DFT results

compound  space group  case  theory  remark  result  measured
NiAs-type scandium monotelluride  -  under biaxial strain of +3% in the (0001) plane, other dimensions fixed  PBE  -  D(E) averaged from about 0.2 eV below to about 0.2 eV above E_F 0.854 states/eV per atom; strain energy E_s 17.70 meV per atom; average of the two in-plane principal stresses (tension taken as positive) 3.345 GPa  -
Rb5Cd2As3  I4/mmm  -  PET-OMat-S (machine-learned potential)  -  G_VRH 10.38 GPa; Young's modulus (Voigt–Reuss–Hill average) 26.21 GPa; C11 27.57 GPa; C12 16.90 GPa; C13 10.35 GPa; C33 34.94 GPa  -
PbZrBa2O6  I4/m  +0.8% biaxial strain parallel to (001)  r2SCAN  doubtful  reciprocal of the direction-averaged inverse hole effective mass 1.835 m_0  -
cubic BZO  Pm-3m  ε_[001] = +0.75%, uniaxial  GW (G0W0@PBEsol)  -  theoretical energy band gap 4.69 eV  unstrained BaZrO3 (perovskite, Pm-3m): band gap 5.0 eV (powder, optical spectroscopy)
NiPtCo3Fe5  Amm2  +2% biaxial strain parallel to (001)  PBEsol  -  a-axis lattice constant 3.623 Å; b lattice parameter 3.696 Å; unit-cell parameter c 17.02 Å; calculated density 10.34 g/cm3; average nearest-neighbor distance 2.455 Å; min. Fe–1NN distance 2.418 Å  -
elemental tin (Sn)  Fm-3m  ε_[111] = -2.4%, uniaxial  LDA  doubtful: the k-mesh, or the interpolation on it, may be too coarse  V/N 26.1 Å³/atom  unstrained Sn (I41/amd): volume 27.06 Å³/atom (298 K, diffraction)
GeS  R3m  +2% uniaxial strain along [0001], other dimensions held  PBEsol0  -  theoretical energy band gap 0.96 eV  unstrained GeS (orthorhombic): band gap 1.6 eV (indirect)
GaIn2ScN4  Cm  -1.5% biaxial strain parallel to (001)  SevenNet-0 (machine-learned potential)  -  V/N 14.4 Å³/atom  -
ReMoS2Te2  Imm2  -  PET-OMAD-S (machine-learned potential)  -  V/N 21.4 Å³/atom  -
ordered Hf0.5Ti0.5Si  P21/m  +1.6% biaxial strain parallel to (001)  LDA  -  D(E) averaged from about 0.2 eV below to about 0.2 eV above E_F 0.280 states/eV per atom  -
ordered SnS0.5Se0.5  Pmn21  -  GW (G0W0@PBE)  -  theoretical energy band gap 0.98 eV  -
cubic HgCsCl3  -  ε_[110] = -1.5%, uniaxial  PBEsol+D3  -  frequency of the lowest Γ-point optical mode (negative values denote imaginary frequencies) 36.95 1/cm  -